Calculated properties

DFT-PBEsol run on α-aluminium fluoride in R-3c, rhombohedral finished: static dielectric constant = 4.8 [lab value: static permittivity 6]
DFT-PBEsol run on spinel Y2CdS4 in Fd-3m, cubic, biaxially strained by -0.5% in the (001) plane (remark: doubtful) finished: static dielectric constant = 14.3
DFT-PBEsol run on Al2PAs in Pmn21, on the lattice of Ga2PAs finished: static dielectric constant = 11.0
DFT-PBEsol run on niobium(V) oxide (Nb2O5) in Pbam, orthorhombic finished: static dielectric constant = 19.1 [lab value: Nb2O5 (amorphous): static permittivity 41.4 (ac value)]
DFT-PBEsol run on CaF2 in Pnma finished: static dielectric constant = 12.0 [lab value: CaF2 (fluorite, Fm-3m): static permittivity 6.483 (15 K, TE011 dielectric resonator)]
r2SCAN+D3(BJ) run on InGa2N3 in I-4m2 (remark: doubtful) finished: static dielectric constant = 11.2
DFT-PBEsol run on cesium iodide (CsI) in Fm-3m, cubic, biaxially strained by +3% in the (111) plane finished: static dielectric constant = 5.8 [lab value: unstrained CsI (Pm-3m): static permittivity 6.31]
RPBE+D3 run on cadmium(II) chloride (CdCl2) in R-3m, rhombohedral finished: static dielectric constant = 7.8
DFT-PBEsol run on hafnium orthosilicate (HfSiO4) in Cmmm, orthorhombic finished: static dielectric constant = 21.8 [lab value: HfSiO4 (I41/amd): static permittivity 9.71 (powder, LCR meter at 1 MHz)]
DFT-PBEsol run on NaLi5P2 in P3m1, +1% biaxial strain in the (0001) plane finished: static dielectric constant = 12.5
DFT-PBEsol run on ZnTe in F-43m (remark: doubtful) finished: static dielectric constant = 11.5 [lab value: static permittivity 10.4 (zincblende)]
DFT-PBE run on CaMg2Sb2 in P-3m1, trigonal, +1% [11-20] uniaxial strain, lateral dimensions fixed finished: static dielectric constant = 17.9
DFT-PBEsol run on ordered Sn0.5Ge0.25Si0.25O2 in Cmmm, orthorhombic finished: static dielectric constant = 13.3
DFT-PBEsol run on anatase (titania) finished: static dielectric constant = 48.6 [lab value: static permittivity 31 (anatase)]
DFT-PBE run on BC2N in P2221, orthorhombic, under 2 GPa finished: static dielectric constant = 6.7
DFT-PBE run on lithium orthovanadate (Li3VO4) in Pmn21, orthorhombic, +1.6% axial strain in the [010] direction finished: static dielectric constant = 7.1 [lab value: unstrained Li3VO4 (Pmn21): static permittivity 6.65 (powder, microwave dielectric measurement)]
DFT-PBE run on BaCd2P2 in P-3m1, trigonal, biaxially strained by +1% in the (11-20) plane (remark: doubtful) finished: static dielectric constant = 25.3
DFT-PBE run on Ruddlesden-Popper strontium orthotitanate in I4/mmm, tetragonal, biaxially strained by -2% in the (110) plane finished: static dielectric constant = 90.1 [lab value: unstrained Sr2TiO4 (I4/mmm): static permittivity 37 (ceramic, microwave frequency)]
DFT-PBEsol run on ordered Ge1.5Si1.5N4 in P-6, hexagonal, +1% [0001] uniaxial strain, lateral dimensions fixed finished: static dielectric constant = 9.2
DFT-PBEsol run on Al3P2As in Imm2, orthorhombic finished: static dielectric constant = 10.9
DFT-r2SCAN run on Mg2ZnO3 in P-3m1, -1.2% uniaxial strain along [0001] finished: static dielectric constant = 13.1
PBEsol+D3(BJ) run on Na2HCl in R-3m, rhombohedral finished: static dielectric constant = 7.5
DFT-PBE run on K2BrI in P4/mmm finished: static dielectric constant = 12.2
DFT-PBE run on HgZnSiTe4 in I-4 (remark: doubtful) finished: static dielectric constant = 15.0